Calculated properties

Within r²SCANh, Mg15CdSe8S8 [Fmm2] is found to have a computed band gap of 3.81 eV.
Within HSE06, NaZr2Cl6F2 [Immm] is found to have a computed band gap of 1.62 eV.
Within r²SCAN+rVV10, YReB4 [Pbam] is found to have a computed band gap of 0.00 eV.
Within r2SCAN, AgZn7Hf8F48 [P-1] is found to have a computed band gap of 0.90 eV.
Within HSE06, As4Te4 [P2_1/c] is found to have a computed band gap of 0.73 eV.
Within an optimally tuned hybrid with spin-orbit coupling, AgInSeS [I2_12_12_1] is found to have a computed band gap of 1.54 eV.
Within HSE06 with spin-orbit coupling, Ba3In4Bi4 [Immm] is found to have a computed band gap of 0.00 eV.
ordered CdSe0.5S0.5 [I-42d] was studied in HSE06+D3, where its computed band gap equals 1.85 eV.
Within r2SCAN, AcAl12 [I4/mmm] is found to have a computed band gap of 0.00 eV.
Within r²SCAN+D4, ordered Bi2Se1.5S1.5 [Pmc2_1] is found to have a computed band gap of 1.43 eV.
Ca2CeO4 [Pbam] was studied in HSE06, where its computed band gap equals 4.13 eV.
Within HSE06 with spin-orbit coupling, K2AuSb [Cmcm] is found to have a computed band gap of 1.38 eV.
Within G0W0 with spin-orbit coupling, LiCaSb [Pnma] is found to have a computed band gap of 1.57 eV.
Ca3Ni3Zn [Cmcm] was studied in r²SCAN+rVV10, where its computed band gap equals 0.00 eV.
Within HSE06, BaAgP [P6_3/mmc] is found to have a computed band gap of 0.77 eV.
Within HSE06, Li4CaP2 [R-3m] is found to have a computed band gap of 1.74 eV.
Within G0W0 with spin-orbit coupling, CdGa2O4 spinel is found to have a computed band gap of 3.81 eV. In experiments on it, the band gap is 3.5 eV (powder, diffuse reflectance).
Pd16AuSe31 [P1] was studied in r2SCAN, where its computed band gap equals 0.00 eV.
Within HSEsol, CaMg7Hg8Cd16Se32 [P-42m] is found to have a computed band gap of 1.54 eV.
Within r²SCAN+rVV10, Ag2ZnSnTe3S [Cm] is found to have a computed band gap of 0.00 eV.
CsLi2P [Pmmn] was studied in G0W0 with spin-orbit coupling, where its computed band gap equals 2.06 eV.
MgBe15Sn16P32 [P-4] was studied in r2SCAN, where its computed band gap equals 1.27 eV.
Ca2Sn3O8 [C2/m] was studied in G0W0 with spin-orbit coupling, where its computed band gap equals 4.97 eV.
Within HSE06, CuScS2 [P3m1] is found to have a computed band gap of 1.89 eV. Experimentally, it has a band gap of 2.05 eV (powder, diffuse reflection spectroscopy).